[r2SCAN] CdO8P2Th in P-1, no. 2: formation enthalpy = -2.79 eV/atom
[r2SCAN+rVV10] KNO3 in R3m: formation enthalpy = -1.11 eV/atom; vs observed: KNO3 (Pnma): formation enthalpy = -494.5 kJ/mol (298.15 K, National Bureau of Standards evaluation of thermochemical measurements)
[r2SCAN+rVV10] HIrPSr in P-6m2, no. 187: formation enthalpy = -0.66 eV/atom
[HSE06+D3] CdAlCl4 in P-3: formation enthalpy = -1.47 eV/atom
[r2SCAN+rVV10] CsNi2Te3 (cesium nickel telluride) in P-3m1, no. 164: formation enthalpy = -0.46 eV/atom
[r2SCAN+D4] BN in Amm2: formation enthalpy = -1.25 eV/atom; vs observed: BN (phase not stated): formation enthalpy = -59.97 kcal/mol (298 K, crystalline, fluorine bomb calorimetry)
[r2SCAN] KCu2S2 (potassium copper sulfide) in Imm2, no. 44: formation enthalpy = -0.63 eV/atom
[r2SCAN+rVV10] K2Zn2BiP (potassium zinc bismuth phosphide) in Pmm2, no. 25: formation enthalpy = -0.42 eV/atom
[HSE06] CuSbTe2 in P3m1, no. 156: formation enthalpy = -0.13 eV/atom
[r2SCAN] CsCo2NbS6 in C2: formation enthalpy = -0.89 eV/atom
[r2SCAN+rVV10] Rb2SrCl4 (rubidium strontium chloride) in I4/mmm, no. 139: formation enthalpy = -2.48 eV/atom
[r2SCAN] Li5Sn intermetallic in P6/mmm, no. 191: formation enthalpy = -0.31 eV/atom